Simulation summary

r2SCAN+U run on WMoO4 [P2/c] finished: computed E_gap = 0.67 eV
r2SCANh run on InTh3N5 [P4/ncc] (remark: without LO-TO splitting) finished: highest optical phonon frequency at Γ = 722 cm^-1
r2SCAN run on GeSi4O2S4 [I-4m2] finished: enthalpy of formation = -1.09 eV per atom
r2SCAN run on GeSi2O6 [C2/c] finished: computed E_gap = 5.62 eV
HSE06 run on ZnSi7P2 [P-4m2] finished: volume per atom = 19.7 Å³ per atom
r2SCAN run on ZrGe2 (zirconium digermanide) [Cmcm] finished: volume per atom = 18.3 Å³ per atom; vs lab value: volume 17.78 Å³/atom (diffraction)
r2SCAN run on Sc3TiB8 [P6/mmm] finished: bulk modulus B = 210 GPa
HSE06 run on LiBrO3 [Pnma] finished: computed E_gap = 5.78 eV
r2SCANh run on W4Re3Ir [Im-3m] finished: total magnetic moment per atom = 0.28 μB per atom
r2SCAN run on BS [P2/m], temperature: 300 finished: mean κ_lat at 300 K with no phonon–isotope scattering (r2SCAN phonon BTE) = 38.52 W/mK, four-phonon (4ph) share of scattering among the phonons responsible for heat transport at 300 K from the Peierls–Boltzmann equation in r2SCAN = 3.0 %, thermal-conductivity-weighted median phonon mean free path at 300 K from r2SCAN BTE calculations = 83.3 nm
r2SCAN+rVV10 run on HgBr2 (mercuric bromide) [P-3m1] finished: volume per atom = 29.4 Å³ per atom; vs lab value: HgBr2 (Cmc21): volume 32.73 Å³/atom (diffraction)
Boltzmann equation in PET-MAD, on a structure that the potential relaxed and DFT didn't, with Be's mass set to 24.3 run on MgBeTe2 [Pna21], temperature: 300, mass of: Be, mass: 24.3 finished: wave-like tunneling fraction of κL at 300 K from the Boltzmann transport equation with a machine learning potential and one element's atomic mass altered = 0.67 %, relative contribution of four-phonon processes to the scattering of heat-carrying modes at 300 K, from the Boltzmann transport equation with a machine-learned potential and one element's atomic mass modified = 14.8 %, mean free path Λ50 at which the normalized cumulative κ_lat reaches 0.5 (BTE with an ML potential, one element's mass modified, T = 300 K) = 107.2 nm, κ_lat(300 K) along the a axis from the BTE with MLIP force constants and mass substitution on one element = 13.47 W/mK, κph,b (300 K, BTE with an ML potential, modified mass for one atomic species) = 13.28 W/mK, c-axis κL at 300 K (MLIP, phonon BTE, one element's mass modified) = 14.83 W/mK